Simulation summary

* matlockite-type SrClF (space group P4/nmm): PBE0 C33 69.1 GPa, C44 26.7 GPa, C66 28.4 GPa; vs experiment: C33 = 76.8 GPa (ultrasonic and Brillouin scattering), C44 = 28.7 GPa (ultrasonic and Brillouin scattering), C66 = 31.5 GPa (ultrasonic and Brillouin scattering)
* rock-salt niobium carbide (space group Fm-3m): RPBE C33 634 GPa, C44 167 GPa, C66 167 GPa; vs experiment: C44 = 150 GPa (rock salt, single crystal)
* zirconium nickel tin half-Heusler: vdW-DF2 C33 188 GPa, C44 56.7 GPa, C66 56.7 GPa
* magnesium aluminate spinel (space group Fd-3m): BEEF-vdW C33 255 GPa, C44 144 GPa, C66 144 GPa; vs experiment: C44 = 154.8 GPa (cubic, single crystal, 298 K)
* hexagonal hafnium diboride: DFT-PBEsol C33 469 GPa, C44 276 GPa, C66 277 GPa
* B2 cobalt aluminide (space group Pm-3m): rev-vdW-DF2 C33 312 GPa, C44 144 GPa, C66 144 GPa
* half-Heusler ZrCoSb: optB86b-vdW C33 279 GPa, C44 68.6 GPa, C66 68.6 GPa
* BaMn2P2 (space group I4/mmm): DFT-HSE06 C33 87.4 GPa, C44 22.1 GPa, C66 38.6 GPa
* perovskite potassium zinc fluoride (space group Pm-3m): revPBE+D3 C33 115 GPa, C44 32.6 GPa, C66 32.6 GPa; vs experiment: C44 = 38.1 GPa
* titanium beryllide (space group I4/mmm): r2SCAN0 C33 357 GPa, C44 150 GPa, C66 128 GPa
* lithium oxide (space group Fm-3m): r2SCAN0 C33 230 GPa, C44 68.1 GPa, C66 68.1 GPa; vs experiment: C44 = 59 GPa (300 K, inelastic neutron scattering)
* delafossite palladium cobaltate: vdW-DF3-opt2 C33 549 GPa, C44 58.8 GPa, C66 98.6 GPa
* alpha-quartz-type gallium arsenate: PBE+D3 C33 95.4 GPa, C44 26.9 GPa, C66 15.8 GPa; vs experiment: C33 = 103.5 GPa (single crystal, Brillouin spectroscopy), C44 = 30.7 GPa (single crystal, Brillouin spectroscopy), C66 = 19.1 GPa (by Brillouin spectroscopy, on a single crystal)
* chromium germanium carbide MAX phase: DFT-PBE C33 330 GPa, C44 95.0 GPa, C66 77.4 GPa
* hcp Tb (space group P63/mmc): LAK C33 80.8 GPa, C44 27.3 GPa, C66 27.9 GPa; vs experiment: C33 = 72.25 GPa (single crystal, 295 K, ultrasonic pulse superposition), C44 = 21.8 GPa (hexagonal, single crystal, 298 K)
* Y3Fe5O12 (space group Ia-3d): RPBE C33 213 GPa, C44 64.0 GPa, C66 64.0 GPa; vs experiment: C44 = 76.4 GPa (garnet, single crystal, 300 K)